Net moment, by material and method

double perovskite Y2NiMnO6. Calculations give 0.5 μB/atom with PBE+U, 0 μB/atom with GGA-PBE, 0.5 μB/atom with r²SCAN+U+rVV10, 0.5 μB/atom with r²SCAN and 0.5 μB/atom with r²SCAN+U. In the lab it is 0.497 μB (saturation moment per atom, polycrystal, 5 K, magnetization up to 5 T).

Lu2Co17 (P63/mmc). Calculations give 1.502 μB/atom with r²SCAN. Measurements give 1.453 μB (saturation moment per atom, saturation magnetisation), 1.44 μB (saturation moment per atom, Th2Ni17 type, 4.2 K), 1.42 μB (saturation moment per atom, spontaneous moment per formula unit) and 1.45 μB (saturation moment per atom, Th2Ni17 type, 4.2 K).

LaCrGe3 (P63/mmc). Calculations give 0.251 μB/atom with revPBE, 0.238 μB/atom with optB88-vdW, 0.348 μB/atom with SCAN, 0.313 μB/atom with r²SCAN, 0.249 μB/atom with GGA-PBEsol, 0.24 μB/atom with DFT-LDA, 0.246 μB/atom with WC and 0.256 μB/atom with GGA-PBE. Measurements give 0.25 μB (saturation moment per atom, hexagonal) and 0.24 μB (saturation moment per atom, hexagonal, magnetization).

CoRe2O8 (P-3m1). Calculations give 0.273 μB/atom with OFR2, 0.273 μB/atom with r²SCAN+rVV10, 0.273 μB/atom with r²SCAN+U+rVV10, 0.273 μB/atom with DFT-LDA and 0.273 μB/atom with rev-vdW-DF2. In the lab it is 0.1818 μB (saturation moment per atom, powder, 2 K, VSM M-H curve to 9 T).

Ti2FeRu4RhB2 (P4/mbm). Calculations give 0 μB/atom with r²SCAN. Measurements give 0.06 μB (saturation moment per atom, 5 K, at 7 T).

EuAl2Ge2 (P-3m1). Calculations give 1.373 μB/atom with SOGGA, 1.4 μB/atom with HSE, 1.373 μB/atom with GGA-PBEsol, 1.402 μB/atom with HSE12 and 1.386 μB/atom with r²SCAN. In the lab it is 1.4 μB (saturation moment per atom, trigonal CaAl2Si2-type, single crystal, 2 K, isothermal magnetization).

NpMn2 (Fd-3m). Calculations give 0.62 μB/atom with r²SCAN. Measurements give 0.133 μB (saturation moment per atom, Laves phase, polycrystal, 5 K, extrapolated to saturation).

CoV2O4 (Fd-3m). Calculations give 0.143 μB/atom with r²SCAN. Experiment gives 0.19 μB (saturation moment per atom, spinel) and 0.171 μB (saturation moment per atom, spinel, 4 K).

GdMn2 (Fd-3m). Calculations give 0 μB/atom with r²SCAN+rVV10. Measurements give 0.933 μB (saturation moment per atom) and 0.95 μB (saturation moment per atom, MgCu2 type (C15), 0 K).

KTmSe2 (R-3m). Calculations give 0.471 μB/atom with GGA-PBEsol and 0.5 μB/atom with HSE. Experiment gives 1.55 μB (saturation moment per atom, in a saturating field, along c, 2 K, isothermal magnetization).

CeAlGe (I41md). Calculations give 0.304 μB/atom with GGA-PBEsol. Measurements give 0.4 μB (saturation moment per atom, in a saturating field, along c, 1.8 K, vibrating-sample magnetometry at 140 kOe) and 0.2667 μB (saturation moment per atom, in a saturating field, along a, 1.8 K, vibrating-sample magnetometry at 140 kOe).

BaLa2CuO5 (P4/mbm). Calculations give 0.111 μB/atom with GGA-PBE. Measurements give 0.95 μB (saturation moment per atom, La 422-phase, tetragonal P4/mbm, per Cu atom).

GdMgPt (P-62m). Calculations give 0 μB/atom with GGA-PBE and 2.523 μB/atom with r²SCAN. Measurements give 2.407 μB (saturation moment per atom, saturation magnetization) and 2.41 μB/atom.

Mn3Ge (I4/mmm). Calculations give 0.226 μB/atom with GGA-PBEsol, 0.224 μB/atom with vdW-DF-cx, 0.298 μB/atom with r²SCAN, 0.227 μB/atom with optB88-vdW, 0.205 μB/atom with LDA (VWN), 0.296 μB/atom with HSE and 0.244 μB/atom with r²SCAN-L. In the lab it is 0.23 μB (saturation moment per atom, D0_22, 298 K, composition Mn3.4Ge).

ferrite (Fe). Calculations give 2.628 μB/atom with MVS, 2.635 μB/atom with rSCAN, 2.737 μB/atom with HSE, 2.22 μB/atom with BLYP, 2.646 μB/atom with r²SCAN, 2.053 μB/atom with DFT-LDA, 2.87 μB/atom with PBE0 and 2.17 μB/atom with GGA-PBE. Measurements give 2.2 μB (saturation moment per atom, bulk).

monoclinic LaMn7O12. Calculations give 1.4 μB/atom with r²SCAN, 1.4 μB/atom with PBE+U and 1.4 μB/atom with r²SCAN+U. In the lab it is 0.2 μB/atom (a remanent moment, at a low temperature, by magnetisation measurements, on a polycrystal).